First-principles data

Si2GeN4 (space group P21/m), neutral Ge vacancy, 28-atom cell | mBJ | total magnetic moment per cell 4 μ_B | largest atomic spin magnetic moment 0.617 μ_B
ordered W0.5Mo0.5Se2 (space group Pmmn, No. 59), freestanding sheet, layer count 1 | HSE06@PBE | ionization energy 5.32 eV
MgZnSe2 (space group P3m1), (11-20) surface, 8.2 Å film | PBE0@PBE | conduction band minimum below the vacuum level 3.00 eV
AuGa2 (space group Fm-3m), (111) surface, 3.5 Å film | r2SCAN | electron work function 4.32 eV
In2Al5AsSb6 (space group Cm, No. 8) | PET-MAD-S 1.6 (machine-learned potential) | B0 50 GPa
gamma-GaSe (space group R3m) | r²SCAN+D3(BJ) | V/N 24.5 Å^3/atom; vs lab value: GaSe (P63/mmc): volume = 24.13 Å³/atom (diffraction)
ordered SrPd2AsSb0.5P0.5 (space group P4mm, No. 99), neutral arsenic antisite on the palladium site (As_Pd) (next to 2 As and 2 P), 30-atom supercell | LAK | density of states N(E) averaged over approximately EF ± 0.4 eV 0.386 states/eV per atom
PtPdGeSi (100) (space group Pmn21, No. 31), thickness t = 7.2 Å | WC | electron work function 4.66 eV
perovskite BaZrS3 (space group Pnma), (100) surface, 10.6 Å film | PBEsol | ionization energy 5.82 eV
Ta2NbGe6 (space group C222, No. 21) | SevenNet-0 (machine-learned potential) | G_Hill 57.88 GPa | E_VRH 154.4 GPa
ordered Ga0.4Al0.6P0.4As0.6 (space group Cm, No. 8) | HSE06@PBE | computed VBM–CBM gap 2.11 eV
In2TeSe (space group Cm), sheet, 2 layers | HSE06@PBE | computed smallest valence-to-conduction band gap at the same k-point 1.565 eV